First-principles data

1. monoclinic TiHfTaGe₆ (P2, monoclinic): HSE06 formation enthalpy -0.40 eV per atom
2. In3As2P (I-4m2): PET-OMAD-S (machine-learned potential) incompressibility 56 GPa
3. monoclinic Al₂Ga₂GeAs₂Se (C2, monoclinic): PBEsol directionally averaged hole effective mass (harmonic mean) 0.211 m0, G_VRH 35.86 GPa, Young's modulus (Voigt–Reuss–Hill average) 90.62 GPa, Γ-point frequency of the computational cell's topmost phonon branch 371.1 cm-1, energy relative to the composition-weighted average of Ga₄GeAs₂Se and Al₄GeAs₂Se in their I4̄2m forms 1.132 meV atom⁻¹, Poisson's ratio from the Hill-averaged bulk and shear moduli 0.264
4. trigonal Sc₂O₂Se (P3̄m1, trigonal), -3% uniaxial strain along [0001]: HSE06 volume per atom 14.1 Å³ per atom
5. trigonal LaSnSbSe₆ (P312, trigonal): r²SCAN density ρ 5.350 g/cm³, avg. NN distance rNN 2.710 Å, lattice parameter a 6.791 Å, length of lattice vector c 6.631 Å, average Se-site bond length (2 nearest neighbors) 2.674 Å
6. tetragonal FrCsAt₂ (P4/mmm, tetragonal), +1.6% biaxial strain in the (001) plane: PET-MAD-S 1.6 (machine-learned potential) volume per atom 60.1 Å³ per atom
7. tetragonal IrB (P4/nmm, tetragonal): PBEsol volume per atom 10.5 Å³ per atom
8. orthorhombic Rb₄HI₃ (Cmmm, orthorhombic): MACE-MPA-0 (machine-learned potential) G_VRH 5.30 GPa, Young's modulus (Voigt–Reuss–Hill average) 13.71 GPa, Γ-point frequency of the computational cell's topmost phonon branch 341.3 cm-1, Poisson's ratio from the Hill-averaged bulk and shear moduli 0.294, aggregate compressional wave velocity VP 2.334 km/s, transverse wave speed cT in a polycrystalline solid 1.260 km/s
9. monoclinic LuWN₃ (P2₁/m, monoclinic): LDA calculated Eg (direct) 1.165 eV
10. SrSi2-type BaSi₂, -1% biaxial strain in the (111) plane: HISS volume per atom 24.7 Å³ per atom [experiment: unstrained BaSi2 (P-3m1): volume 25.20 Å³/atom (diffraction)]
11. trigonal GaPSiTe (P3m1, trigonal): MGGAC directionally averaged hole effective mass (harmonic mean) 0.383 m0
12. W2Mo2Si7Ge (I4mm): optB88-vdW volume per atom 14.1 Å³ per atom